First-principles data

| compound | symmetry | system | theory | remark | result | lab value |
|---|---|---|---|---|---|---|
| SnGe2SiSe8 | P-4 | - | hybrid DFT (HSE06) | - | calculated E_gap 2.72 eV | - |
| ZnPbSTe | I-4m2 | - | DFT (r2SCAN) | - | E_f -0.36 eV atom⁻¹ | - |
| TaLaSr2O6 | R-3 | in the Ba2LaTaO6 lattice | HLE17 | - | calculated minimum direct band gap 3.191 eV | - |
| Zr2CaSrO6 | I-42m | - | PBE0@PBE | - | calculated minimum direct band gap 6.404 eV | - |
| In3Pu | P4/mmm | - | PBEsol+SOC | not the ground state | mean density of states in a window of roughly ±0.4 eV centred on E_F 1.604 states/eV per atom; maximum atom-resolved spin moment 4.791 μ_B; magnitude of the largest atomic orbital magnetic moment 2.727 μ_B | - |
| Sr2LaO3F | P4/nmm | - | DFT (r2SCAN) | doubtful | direction-averaged hole mass m_h (harmonic mean) 1.422 m_0 | - |
| C18H10O4 | P-1 | - | OFR2 | doubtful: it includes the strain energy of another functional's geometry | E_f -0.18 eV atom⁻¹ | - |
| MoAs2 | C2/m | - | DFT (LDA) | - | mean density of states in a window of roughly ±0.2 eV centred on E_F 0.372 states/eV per atom | - |
| AgNi3Ir4 | P-4m2 | - | DFT (PBEsol) | - | mean density of states in a window of roughly ±0.2 eV centred on E_F 1.141 states/eV per atom | - |
| purple plague (AuAl2) | Fm-3m | - | DFT (PBEsol) | - | c44 53.01 GPa; Hill-averaged Poisson ratio 0.339; longitudinal wave velocity of the polycrystalline aggregate 4.713 km s⁻¹; v_t (polycrystal) 2.329 km s⁻¹; Debye characteristic temperature from elastic data 297.0 K | Debye temperature = 297 K (CaF2 type, calorimetric, from 1.4-4.2 K heat capacity, low-temperature calorimetry) |
| Pt3OsY2Si4 | P-4m2 | - | DFT (PBEsol) | - | E_f -1.08 eV atom⁻¹ | - |
| InKCl3 | R3 | - | DFT (PBEsol) | - | static dielectric constant 10.0 | - |
| In5Br4I | C2/m | [001], [010] shear strain component = +3.6% | WC | doubtful | electron band mass 0.23 m_0 | - |
| Pd5Co | Cmmm | up-up-down spin configuration | DFT (LDA) | doubtful | relative energy vs. the run started with all spins parallel 117.4 meV per Co atom | - |
| AuRhFe | P4/nmm | - | DFT (r2SCAN) | - | magnetic moment 1.18 μB per atom | - |
| Hg2GeTe4 | I-4 | -3% (100) biaxial strain, out-of-plane dimension fixed | MACE-MPA-0 (machine-learned potential) | - | energy relative to the unstrained structure 9.353 meV atom⁻¹; mean biaxial stress (tension positive) -1.544 GPa | - |
| BiVH6 | R-3 | - | DFT (PBEsol) | - | mean density of states in a window of roughly ±0.2 eV centred on E_F 0.680 states/eV per atom; degree of spin polarisation around E_F 91.43 %; maximum atom-resolved spin moment 1.694 μ_B | - |
| CoBaC2O6 | R-3m | (10-10)-layered antiferromagnetic order | hybrid DFT (HSE06) | doubtful: the cells may be in different spin or electronic states, so their differences needn't come from the stated change | calculated E_gap 4.61 eV | - |
| EuGe2-type BaSi2 | - | -3% strain along [1-100], no Poisson relaxation | DFT (r2SCAN) | - | calculated E_gap 0.00 eV | unstrained BaSi2 (orthorhombic): band gap = 1.3 eV (polycrystal, resistivity vs temperature) |
| In3AuRh2Y3 | P-62m | - | DFT (r2SCAN) | - | mean density of states in a window of roughly ±0.2 eV centred on E_F 0.602 states/eV per atom | - |
| In6Ni3Gd | Pmmn | - | PBE+U | - | atomic volume 20.1 Å³/atom | - |
| CdAu2GeS4 | Amm2 | - | DFT (r2SCAN) | - | E_f -0.18 eV atom⁻¹ | - |
| Ge3Si | C2/m | ε_[100] = +0.5%, uniaxial | Tersoff (force field) | - | atomic volume 22.0 Å³/atom | - |
| WIn6O12 | R-3 | ε_[0001] = +2.4%, uniaxial | DFT (r2SCAN) | - | atomic volume 12.5 Å³/atom | unstrained WIn6O12 (R-3): volume = 12.19 Å³/atom (diffraction) |